Computed values

We ran HSE on Pb3Sn2SeTe4 (I4mm) (+1.2% uniaxial strain along [100]) and found that its mean atomic volume is 33 Å3/atom. We ran PET-OMat-S (machine-learned potential) on Hf2CSn MAX phase (P63/mmc) (+4.5% shear strain between [1-100] and [0001]) (remark: without LO-TO splitting) and found that its ω$_{max}$(Γ) is 599 cm^-1. We ran r²SCAN on Ga$_2$S$_2$Se (Cc, monoclinic) (-2% biaxial strain parallel to (001)) (remark: without LO-TO splitting) and found that its ω$_{max}$(Γ) is 402 cm^-1. We ran WC on BaScPd$_2$Ga$_2$ (P$\bar{3}$m1, trigonal) (fixed BaYPd$_2$Ga$_2$ cell) and found that its density of states N(E) averaged over approximately E$_F$ ± 0.2 eV is 0.844 states/eV per atom. We ran r2SCAN+rVV10 on MoV$_2$S$_6$ (R$\bar{3}$, rhombohedral) (under uniaxial strain of +0.8% in the [11$\bar{2}$0] direction) and found that its mean atomic volume is 17 Å3/atom. When BeHg$_3$S$_2$Se$_2$ (Fmm2, orthorhombic) (-1% biaxial strain parallel to (001)) is calculated with TM, the mean atomic volume is 24 Å3/atom. We ran r²SCAN on Ti$_3$Zn$_2$Ga (P4/mmm, tetragonal) and found that its lattice parameter along the a axis is 2.813 Å, its unit cell dimension c is 11.56 Å, its crystallographic density D$_x$ is 6.244 g/cm3, its average distance from each atom to its closest neighbor is 2.766 Å, its distance from titanium to the closest atom in its first coordination shell is 2.761 Å and its largest Ti–ligand distance in the first coordination shell is 2.813 Å. When NaInS$_2$ (P$\bar{3}$m1, trigonal) is calculated with HSE12, the computed band gap E$_g$ is 3.3 eV. When NaInS2 (R-3m) is measured, the band gap is 2.3 eV. We ran PET-OMat-S (machine-learned potential) on ZnIn$_2$Se$_4$ (P$\bar{4}$2m, tetragonal) and found that its mean atomic volume is 28 Å3/atom. Measurements on ZnIn2Se4 (I-4) find a volume of 26.60 Å³/atom (diffraction). When HfSiO$_4$ (P2$_1$/m, monoclinic) is calculated with DFT-LDA, the mean atomic volume is 10 Å3/atom. Measurements on HfSiO4 (I41/amd) find a volume of 10.73 Å³/atom (diffraction). When BaCaBiAsO6 (R3) (on the lattice of BaCaBiSbO6) is calculated with SOGGA11, the one-third of the trace of the high-frequency dielectric tensor is 5.520, the zero-frequency electronic refractive index (directional average) is 2.349 and the extraordinary minus ordinary refractive index is -0.112. We ran GGA-PBEsol on V$_2$Ru$_2$PtAu$_3$ (Fmmm, orthorhombic) and found that its VRH Poisson's ratio is 0.304, its polycrystalline longitudinal sound velocity is 4.957 km s⁻¹, its aggregate shear-wave velocity V$_S$ is 2.630 km s⁻¹ and its elastic-constant Debye temperature T$_D$ is 356.9 K. We ran r²SCAN on kesterite Ag$_2$ZnSnTe$_4$ (+0.75% biaxial strain parallel to (001)) and found that its elastic strain energy is 0.483 meV/atom and its average in-plane stress (σ$_{xx}$ + σ$_{yy}$)/2 (tensile > 0) is 0.317 GPa. When Ag$_2$SnPbBr$_6$ (Cm, monoclinic) is calculated with GGA-PBEsol (remark: without LO-TO splitting), the ω$_{max}$(Γ) is 159 cm^-1. We ran r²SCAN on BaCd$_4$La (F$\bar{4}$3m, cubic) and found that its crystallographic density D$_x$ is 7.192 g/cm3, its average distance from each atom to its closest neighbor is 3.256 Å, its lattice parameter along the a axis is 8.752 Å and its ⟨d$_{NN}$⟩ (Cd site, 6-fold coordination) is 3.094 Å. We ran HSE on CoNiAg (I4mm, tetragonal) (remark: doubtful: the cell isn't fully relaxed) and found that its formation enthalpy is 0.1 eV per atom. When HfIrCu (Cmcm, orthorhombic) (-2.25% biaxial strain parallel to (010)) is calculated with HSE, the computed band gap E$_g$ is 0.0 eV. When Na$_2$PbBr$_4$ (Cmmm, orthorhombic) is calculated with DD-RSH-CAM, the computed band gap E$_g$ is 5.3 eV. We ran HSE on Y4PSb3 (Cmmm) (remark: doubtful: it includes the strain energy of another functional's geometry) and found that its formation enthalpy is -1.5 eV per atom. We ran r2SCAN+D3(BJ) on Ba$_2$AsPS$_6$ (R3, rhombohedral) and found that its formation enthalpy is -1.3 eV per atom. We ran rVV10 on SrMnAs (P4/nmm) (remark: not the ground state) and found that its net magnetization is 0.6 Bohr magnetons per atom. We ran r²SCAN on Hf$_2$VAu (P4/mmm, tetragonal) and found that its crystallographic density D$_x$ is 13.64 g/cm3, its average distance from each atom to its closest neighbor is 2.850 Å, its lattice parameter along the a axis is 3.283 Å, its unit cell dimension c is 6.833 Å and its ⟨d$_{NN}$⟩ (Hf site, 14-fold coordination) is 3.074 Å. When CV2 (P-3m1) (-2.4% uniaxial strain along [11-20]) is calculated with GGA-PBEsol, the lowest zone-center optical phonon frequency (negative if imaginary) is 218.1 cm^-1. We ran r²SCAN on Co2FeAl (Fm-3m) and found that its mean atomic volume is 11 Å3/atom.